First-principles data

PBE gives the (110) surface of beta-LiPb (Pm-3m) (9.9 Å film) a density of states within about 0.2 eV of the Fermi level of 0.504 states/eV per atom.

PBE gives the (100) surface of WRuO4 (Cmmm) (10.1 Å film) a density of states within about 0.2 eV of the Fermi level of 0.608 states/eV per atom.

PBE gives the PRuZr (010) surface (Pnma) (7.7 Å thick film) a density of states within about 0.2 eV of the Fermi level of 0.695 states/eV per atom.

PBEsol predicts that delta-H2Ti (Fm-3m) has a density of states within about 0.2 eV of the Fermi level of 0.580 states/eV per atom and a mean Fermi velocity of 1.909 10⁵ m/s.

LDA predicts that Si2TiV (Cmmm) (remark: doubtful: the k-mesh, or the interpolation on it, may be too coarse) has a density of states within about 0.2 eV of the Fermi level of 0.647 states/eV per atom.

PBEsol predicts that the (11-20) surface of Ge3C (P3m1) (9.0 Å film) has a density of states within about 0.2 eV of the Fermi level of 0.191 states/eV per atom.

PBEsol gives Fe2NiRu (P4/mmm) a density of states within about 0.2 eV of the Fermi level of 1.204 states/eV per atom, a spin polarisation near the Fermi level of -12.31 % and a largest spin moment on one atom of 2.240 μB.

optB88-vdW gives the Ir3Li (100) surface (Imm2) (8.0 Å thick film) a density of states within about 0.2 eV of the Fermi level of 0.858 states/eV per atom.

r²SCAN gives the CoNi6 (100) surface (C2/m) (5.0 Å thick film) a density of states within about 0.2 eV of the Fermi level of 1.154 states/eV per atom, a spin polarisation near the Fermi level of -70.92 % and a largest spin moment on one atom of 1.915 μB.

LDA predicts that Ag3Zn (P63/mmc) has a density of states within about 0.2 eV of the Fermi level of 0.261 states/eV per atom.

PBEsol predicts that MnFe (Pm-3m) has a density of states within about 0.2 eV of the Fermi level of 1.067 states/eV per atom, a mean Fermi velocity of 3.214 10⁵ m/s, a spin polarisation near the Fermi level of 55.03 % and a largest spin moment on one atom of 1.549 μB.

PBEsol gives Al4Cu (Immm) a density of states within about 0.2 eV of the Fermi level of 0.402 states/eV per atom.

PBEsol gives L10 NiFe (P4/mmm) a density of states within about 0.2 eV of the Fermi level of 0.627 states/eV per atom, a mean Fermi velocity of 4.597 10⁵ m/s, a spin polarisation near the Fermi level of -33.63 % and a largest spin moment on one atom of 2.560 μB. In the lab, Fe0.5Ni0.5 (alloy, Fm-3m) shows an ordered moment of 2.54 μB (single crystal, for Fe, 300 K, disordered, neutron scattering).

r²SCAN gives the BiInNi2 (100) surface (Pmn21) (6.0 Å thick film) a density of states within about 0.2 eV of the Fermi level of 0.638 states/eV per atom.

PBEsol gives B2CoMn (Pmn21) a density of states within about 0.2 eV of the Fermi level of 0.511 states/eV per atom, a spin polarisation near the Fermi level of -48.20 % and a largest spin moment on one atom of 1.557 μB.

PBE gives a slab cut parallel to the (001) plane of Si2Ti (approximately 7 Å thick, with Sn on the outermost Si sites) a density of states within about 0.2 eV of the Fermi level of 0.655 states/eV per atom.

r²SCAN gives B2CoFe (Pmn21) a density of states within about 0.2 eV of the Fermi level of 0.444 states/eV per atom, a spin polarisation near the Fermi level of -51.37 % and a largest spin moment on one atom of 1.808 μB.

PBEsol gives a (110) film of CoNiAl2 (about 8 Å thick, with In for the outermost Al) a density of states within about 0.2 eV of the Fermi level of 0.599 states/eV per atom.

PBE gives the MoN (11-20) surface (P63/mmc) (7.1 Å thick film) a density of states within about 0.2 eV of the Fermi level of 0.592 states/eV per atom.

LDA gives the (110) surface of L10 NiCu (P4/mmm) (14.2 Å film) (remark: doubtful) a density of states within about 0.2 eV of the Fermi level of 1.345 states/eV per atom.

rVV10 gives TaSTe (R3m) a density of states within about 0.2 eV of the Fermi level of 0.929 states/eV per atom and a mean Fermi velocity of 2.253 10⁵ m/s.

r²SCAN gives the Mg2PdZn (110) surface (Fm-3m) (6.9 Å thick film) a density of states within about 0.2 eV of the Fermi level of 0.385 states/eV per atom.

SCAN gives the Nb (110) surface (13.8 Å thick film) a density of states within about 0.2 eV of the Fermi level of 1.283 states/eV per atom.

PBEsol predicts that the CuO (101) surface (P42/mmc) (10.1 Å thick film) has a density of states within about 0.2 eV of the Fermi level of 0.601 states/eV per atom.

PBE predicts that the (001) surface of ScAg2 (I4/mmm) (13.5 Å film) has a density of states within about 0.2 eV of the Fermi level of 0.792 states/eV per atom.

PBE predicts that hexagonal CoGeMn (P63/mmc) has a density of states within about 0.2 eV of the Fermi level of 0.744 states/eV per atom, a spin polarisation near the Fermi level of -13.67 % and a largest spin moment on one atom of 2.712 μB. As measured, it has an ordered moment of 2.4 μB (hexagonal Ni2In-type, for Mn, NMR).

PBE gives rutile O2V a density of states within about 0.2 eV of the Fermi level of 0.473 states/eV per atom, a spin polarisation near the Fermi level of 97.60 % and a largest spin moment on one atom of 1.036 μB.

PBEsol predicts that the AlCuGa (110) surface (F-43m) (6.1 Å thick film) (remark: doubtful) has a density of states within about 0.2 eV of the Fermi level of 0.387 states/eV per atom.

PBEsol predicts that the bcc Cr (111) surface (6.5 Å thick film) has a density of states within about 0.2 eV of the Fermi level of 1.280 states/eV per atom.

PBEsol predicts that the ordered W0.75Mo0.25 (0001) surface (R-3m) (5.5 Å thick film) has a density of states within about 0.2 eV of the Fermi level of 0.985 states/eV per atom.

r²SCAN predicts that Ni2Pt (Immm) has a density of states within about 0.2 eV of the Fermi level of 1.119 states/eV per atom, a mean Fermi velocity of 3.288 10⁵ m/s, a spin polarisation near the Fermi level of -74.29 % and a largest spin moment on one atom of 0.885 μB.

PBEsol predicts that the Te2Ti (001) surface (Fd-3m) (5.4 Å thick film) (remark: doubtful) has a density of states within about 0.2 eV of the Fermi level of 0.208 states/eV per atom.